Calculated properties

ordered Hf$_{0.25}$Zr$_{0.75}$O$_{2}$ [P-4m2], biaxially strained by +1.5% in the (001) plane; PBE0@PBE; computed smallest direct gap 6.685 eV
GeSi$_{2}$O$_{6}$ [C2], biaxially strained by +0.5% in the (001) plane; PBEsol; strain energy E$_{s}$ -0.001 meV per atom; mean in-plane normal stress in the tension-positive convention 0.372 GPa
B1 potassium iodide, under an applied pressure of 8 GPa; PBE; V/N 33 Å³/atom; vs measured: KI (Fm-3m) at ambient pressure: volume = 44.09 Å³/atom (diffraction)
cubic perovskite lead titanate, under an applied pressure of 10 GPa; LDA; V/N 11 Å³/atom; vs measured: PbTiO3 (P4mm) at ambient pressure: volume = 12.68 Å³/atom (298 K, diffraction)
Ni$_{4}$ZrCe [F-43m]; PBEsol; unit-cell parameter a 6.978 Å; crystal density 9.113 g/cm3; mean distance to the closest neighbouring atom 2.603 Å; minimum first-shell coordination distance d$_{min}$ of Ce 2.894 Å; distance from Ce to its farthest first-shell neighbor 3.021 Å
PdPt$_{3}$Ge$_{2}$Si$_{2}$ [Pm], biaxially strained by +1.5% in the (010) plane; r2SCAN; unit-cell parameter a 5.759 Å; unit cell dimension b 3.568 Å; lattice constant c 6.203 Å; crystal density 11.63 g/cm3; mean distance to the closest neighbouring atom 2.454 Å; minimum first-shell coordination distance d$_{min}$ of Pt 2.403 Å
TiAl$_{2}$PbO$_{6}$ [I-42m], under an applied pressure of 20 GPa; AM05 (remark: doubtful); average electron effective mass 1.32 m_e
ordered Sc$_{0.5}$Al$_{0.5}$N [C2/m], biaxially strained by +3% in the (001) plane, cell otherwise fixed; PBEsol (remark: without LO-TO splitting); maximum zone-center phonon frequency (no LO-TO splitting) 674 cm⁻¹
CuPt-type In$_{0.5}$Ga$_{0.5}$As; PBE+D3(BJ) (remark: doubtful: it includes the strain energy of another functional's geometry); structural energy difference relative to the Cm form 1.86 meV per atom
TaSbO$_{5}$ [Cmmm], under an applied pressure of 10 GPa; SCAN; computed smallest direct gap 1.214 eV
ordered Ta$_{0.125}$Nb$_{0.875}$C [Fmm2]; MACE-MPA-0 (machine-learned potential); Voigt–Reuss–Hill shear modulus 82.86 GPa; E$_{VRH}$ 229.4 GPa; ν$_{H}$ 0.384; longitudinal sound velocity v$_{l}$ (polycrystalline) 7.339 km s⁻¹; polycrystalline shear wave velocity 3.182 km s⁻¹; elastic-constant Debye temperature T$_{D}$ 470.5 K
rhombohedral barium titanate [R3m], uniaxial strain ε = -1.5% along [0001]; revPBE; reciprocal of the direction-averaged inverse hole effective mass 1.237 m_e
K$_{2}$PdBr$_{4}$ (potassium tetrabromopalladate(II)) [P4/mmm]; PBEsol; ΔH$_{f}$ -1.3 eV per atom; vs measured: formation enthalpy = -908.8 kJ/mol
Sn$_{2}$PbBaO$_{6}$ [P4/mmm], uniaxial strain ε = -1.6% along [110]; vdW-DF-cx; computed smallest direct gap 1.836 eV
AlNi$_{2}$Ti [Fm-3m]; PET-OMat-S (machine-learned potential); V/N 13 Å³/atom
bcc tantalum, under an applied pressure of 10 GPa; PBE; unit-cell parameter a 3.264 Å; crystal density 17.28 g/cm3; mean distance to the closest neighbouring atom 2.827 Å; minimum first-shell coordination distance d$_{min}$ of Ta 2.827 Å; distance from Ta to its farthest first-shell neighbor 2.827 Å; ΔV/V$_{0}$ -4.578 %; vs measured: Ta (Im-3m) at ambient pressure: density = 16.6 g/cm³ (bulk); Ta (cubic, Im-3m) at ambient pressure: a = 3.306 Å (powder)
Ca$_{2}$SbTaO$_{6}$ [I4/m], under an applied pressure of 6 GPa; HSE03; computed smallest direct gap 2.240 eV
ordered Ge$_{0.25}$Si$_{0.75}$ [P3m1]; PBEsol; V/N 21 Å³/atom
ordered InAs$_{0.75}$P$_{0.25}$ [P-43m], uniaxial strain ε = +0.75% along [001]; CHGNet 0.3.0 (machine-learned potential); strain energy E$_{s}$ -0.025 meV per atom; applied uniaxial stress (σ > 0 for tension) -0.017 GPa
ordered Sn$_{0.375}$Si$_{0.125}$Ge$_{0.5}$ [Cm], uniaxial strain ε = -1.5% along [010]; PET-MAD-S 1.6 (machine-learned potential); V/N 27 Å³/atom
full-Heusler Ni$_{2}$MnGe, uniaxial strain ε = +1.5% along [001]; PBE; computed energy band gap 0.0 eV
tetragonal barium peroxide; PBE; static relative permittivity 18; vs measured: static permittivity = 10.7 (298 K, at 2 MHz)
anatase-type tin dioxide; LDA (VWN); computed smallest direct gap 1.803 eV; vs measured: SnO2 (P42/mnm): band gap = 3.5 eV (n-type electrode)
FeNi6O8 [R-3m]; r2SCAN; highest spin moment of any atom 3.620 Bohr magnetons